First-principles data

Crystal	Space group	expt.	Theory	Formation energy [eV/atom]
MoO₇WZr	P1̄, #2	-	r²SCAN+rVV10	-2.7
GaHf3N5	I-4m2	-	r2SCAN meta-GGA	-1.4
B₂Co₃	P6₃/mmc, #194	-	r2SCAN meta-GGA	0.0
S₃SbSc	P2₁/m, #11	-	r²SCAN+rVV10	-1.2
Co₂HMg₂	P4/mmm, #123	-	r2SCAN meta-GGA	0.1
Ag4NiTe4	P-1	-	r²SCAN+rVV10	-0.1
SiTeSe	P21/c	-	r²SCAN+rVV10	-0.3
GeInSi	I4₁md, #109	-	r2SCAN meta-GGA	0.2
Cd₄Hg₃I₂Te₆	Cm, #8	-	r²SCAN+rVV10	-0.4
rhombohedral perovskite lanthanum chromium oxide	-	LaCrO3 (Pnma): formation enthalpy -1536 kJ/mol, or -3.184 eV/atom (298.15 K, from solid-state cell emf measured at 875-1175 K)	r²SCAN+U	-3.2
HgZnAs4	P41	-	r²SCAN+rVV10	-0.1
NiO₄RuZn	Imm2, #44	-	r²SCAN+U	-1.4
CuHf2O5	P1	-	r2SCAN meta-GGA	-3.0
Nb₂O₅Sn₂	P1̄, #2	-	r²SCAN+rVV10	-2.2
CoGe₂Ni₂	Cmcm, #63	-	r2SCAN meta-GGA	-0.2
GeN₆Ti₂W	Cc, #9	-	r2SCAN meta-GGA	-0.9